First-principles data

Within r2SCAN, stannite copper manganese tin selenide (space group I-42m) is found to have a mass density of 5.40 g cm⁻³, an energy above the convex hull of competing phases of 12 meV atom⁻¹ and an energy of cohesion of 3.54 eV per atom. In the lab, it shows a density of 5.42 g/cm³ (tetragonal, X-ray density).

Within anisotropic Eliashberg theory in PBEsol, Heusler Rh2CuSn is found to have a critical temperature within the anisotropic Migdal–Eliashberg formalism of 0.0 K.

Ca2PoI2 (space group R-3m) (temperature: 300, bands: hse06, carriers: holes, doping: 19) was studied in strained cells' stresses (r2SCAN+rVV10), where its longitudinal modulus used as AMSET input equals 33 GPa.

copper monotelluride (space group P6_3/mmc) was studied in r2SCAN, where its mass density equals 7.74 g cm⁻³, its energy of cohesion equals 3.06 eV per atom and its density of states at the Fermi energy equals 0.49 per eV per atom. In experiments on CuTe (Pmmn), the density is 7.1 g/cm³ and the cohesive energy is 578 kJ/mol (heats of formation).

KCo2Se2Br2 (space group Immm) was studied in r2SCAN+rVV10, where its net magnetization equals 0.00 μB/atom.

Within r2SCAN+rVV10, α-TeI (space group P-1) is found to have a mass density of 5.42 g cm⁻³, an energy above the convex hull of competing phases of 8 meV atom⁻¹ and an energy of cohesion of 2.06 eV per atom. As measured, it has a density of 5.49 g/cm³ (α, single crystal).

Within r2SCAN, the lithium radium hydride LiRaH3 (space group Pm-3m) is found to have a formation energy from the elements of -0.56 eV per atom.

Within HSE06, Ba3CaTi4O12 (space group P4mm) is found to have a theoretical minimum vertical gap between the valence and conduction bands of 3.47 eV.

In2O2ICl (space group Pmm2) was studied in r2SCAN+rVV10, where its net magnetization equals 0.00 μB/atom.

Within r2SCAN, RbLiSiO3 (space group Cc) is found to have a hydrostatic charge constant (dh) of 7.5 pC/N, a largest shear piezoelectric strain constant of 21.6 pC/N and a largest squared coupling factor of the thickness-shear mode of 5.4 %.

Within optB86b-vdW, aluminum oxyiodide (space group Pca2_1) is found to have a formation energy from the elements of -2.00 eV per atom.

KIrAs (space group P4/nmm) was studied in isotropic Eliashberg theory in PBEsol, where its isotropic Migdal–Eliashberg critical temperature equals 0.4 K.

the silver sulfide Ag6S5 (space group P1) was studied in r2SCAN, where its mass density equals 4.58 g cm⁻³ and its energy of cohesion equals 2.88 eV per atom.

MoP2Se2 (space group P6_3/mmc) was studied in r2SCAN+D4, where its electron band mass equals 0.40 m₀.

Rb2Li2GeO4 (space group P-1) was studied in HSE06, where its formation energy from the elements equals -1.86 eV per atom.

Within HSE06 with spin-orbit coupling, ordered Ga0.5Al0.5Te (space group I4cm) is found to have a direct–fundamental bandgap difference ΔEg in HSE06 with SOC of 0.05 eV and a HSE06 VBM valley splitting of 2 meV.

Li2CaSiO4 (space group Cm) was studied in HSE06, where its theoretical minimum vertical gap between the valence and conduction bands equals 7.04 eV.

Within PBEsol, the Li-Mg-In-Sn compound LiMgInSn (space group P4mm) is found to have a mass density of 5.13 g cm⁻³ and a density of states at the Fermi energy of 0.34 per eV per atom.

InGaSbSe2 (space group R-3m) was studied in r2SCAN+rVV10, where its theoretical minimum vertical gap between the valence and conduction bands equals 0.15 eV.

TlBS2 (space group R-3m) was studied in r2SCAN+rVV10, where its cell volume per atom equals 20.5 Å3/atom. Experimentally, TlBS2 (R-3m) has a volume of 20.49 Å³/atom (diffraction).

Within r2SCAN+rVV10, Ra2SrBr6 (space group P-6) (remark: without LO-TO splitting) is found to have a maximum zone-center phonon frequency (no LO-TO splitting) of 143 cm^-1.

Within r2SCAN, the sodium copper sulfide NaCu2S2 (space group R3m) is found to have a formation energy from the elements of -0.61 eV per atom.

Within Boltzmann equation in PET-OMAD, on a structure that the potential relaxed and DFT didn't, Cs3CuTiSe4 (space group P2/c) (temperature: 200) is found to have a relative weight of the Wigner coherence term in κ_lat at 200 K (BTE with an ML interatomic potential) of 31 %, a Γ_4ph/Γ_total of heat-carrying modes (200 K, BTE, ML potential) of 14 % and a phonon mean free path at 50% cumulative lattice thermal conductivity at 200 K (BTE, machine-learning potential) of 3.0 nm.

Within TASK, strontium tellurite (space group R3c) is found to have a theoretical offset of the lowest direct gap above the band gap from the TASK meta-GGA of 0.05 eV.